With HSE06, we obtain for TaVO$_4$ in I4$_1$md a computed minimum vertical gap between the valence and conduction bands of 2.81 eV and a computed band-gap energy (incl. SOC) of 2.77 eV.

Calculations on alpha-V$_2$O$_5$ with r2SCAN+rVV10 yield a volume of 12.3 A^3/atom. In the lab, it shows a volume of 12.91 Å³/atom (diffraction).